Computed values

Nb2Mo3 (R-3m, No. 166) by r²SCAN+SOC -> V/N 16 Å^3/atom
Zn2GeSiN4 (I-4, No. 82) by DFT-LDA (remark: doubtful) -> directionally averaged hole effective mass (harmonic mean) 1.249 mₑ
AuBiS2 (R-3m) by N12 (remark: without LO-TO splitting) -> highest phonon wavenumber at q = 0 (without LO–TO splitting) 385 cm-1
Ti4TaCo3 (P4/mmm) by optB86b-vdW -> DOS within ~0.2 eV of EF 1.056 states/eV per atom
Ca2SiO4 (Fddd) by r2SCAN meta-GGA -> V/N 13 Å^3/atom; vs lab value: Ca2SiO4 (P21/c): volume 12.32 Å³/atom (diffraction)
SeS2 (P1, No. 1) by rVV10 (remark: doubtful: it relaxed to a cell whose proportions differ from the given one's by over 8%) -> lowest zone-centre optic mode frequency (negative when imaginary) 29.00 cm-1
NbSn3S2Se6 (P3m1, No. 156), in the unit cell of NbMo3S2Se6 by r²SCAN+D3(BJ) (remark: without LO-TO splitting) -> highest phonon wavenumber at q = 0 (without LO–TO splitting) 384 cm-1
ZrTiPd (P4/nmm, No. 129) by EAM (force field) (remark: doubtful: it relaxed to a cell whose proportions differ from the given one's by over 8%) -> bulk modulus B0 132 GPa
BeCdSn2P4 (I-4) by DFT (PBEsol) -> formation enthalpy -0.1 eV/atom
Cd2HgSeTe2 (Imm2, No. 44) by rVV10 -> calculated energy gap 0.0 eV
Cu2ZnSiS4 (Pc) by r2SCAN meta-GGA -> smallest first-neighbour distance of silicon 2.144 angstrom, maximum first-shell bond length around silicon 2.151 angstrom
Ba2Ag2AsBi (P-6m2, No. 187) by r2SCAN meta-GGA -> V/N 31 Å^3/atom
β-HfMo2O8 (C2/c, No. 15), +2% (001) biaxial strain by DD-r²SCANH+SOC -> calculated energy gap 5.3 eV
ZrSc7Sn4 (I-42m, No. 121) by HSE06 hybrid DFT -> V/N 24 Å^3/atom
RuSn2 (I4/mcm, No. 140) by r2SCAN meta-GGA -> lattice parameter along the a axis 6.382 angstrom, lattice constant c 5.767 angstrom, ρ 9.571 g cm⁻³, average nearest-neighbour interatomic distance 2.789 angstrom, average distance d_avg from Ru to the 10 nearest atoms 2.808 angstrom; vs lab value: a = 6.389, c = 5.693 Å (diffraction)
ZnSnF6 (R-3, No. 148), +1.5% (0001) biaxial strain by vdW-DF-cx -> calculated lowest direct bandgap 3.884 eV
TlHI2 (C2/c) by rVV10 (remark: without LO-TO splitting) -> highest phonon wavenumber at q = 0 (without LO–TO splitting) 645 cm-1
MoNi2 (Immm, No. 71), in the unit cell of MoPt2 by DFT (PBEsol) -> calculated energy gap 0.0 eV
Cs2KAc3Te6 (C2/m) by r2SCAN meta-GGA -> relative permittivity εr (electronic contribution, averaged over directions) 5.033, direction-averaged n(0) 2.244
TaTiN2 (Pmc21, No. 26) by PBEsol+DMFT -> calculated energy gap 0.0 eV
Ta2GaC (R3m, No. 160) by MACE-MPA-0 (machine-learned potential) -> lowest zone-centre optic mode frequency (negative when imaginary) 87.33 cm-1
MgZnS2 (Pmc21, No. 26) by r2SCAN meta-GGA -> ρ 3.022 g cm⁻³, average nearest-neighbour interatomic distance 2.364 angstrom, lattice parameter along the a axis 3.907 angstrom, unit-cell edge length b 6.794 angstrom, lattice constant c 6.368 angstrom, average S-site bond length (4 nearest neighbors) 2.395 angstrom
rock-salt InN (Fm-3m, No. 225), +1% [111] uniaxial strain by r2SCAN meta-GGA (remark: without LO-TO splitting) -> highest phonon wavenumber at q = 0 (without LO–TO splitting) 276 cm-1; vs lab value: InN (F-43m): highest zone-centre phonon 457 cm⁻¹ (film, Raman scattering)
Sc2ZrN2 (Immm, No. 71) by DFT (PBEsol) -> speed of sound (longitudinal, polycrystalline) 7.848 km s⁻¹, polycrystalline shear wave velocity 4.665 km s⁻¹, elastic Debye temperature θD 640.5 K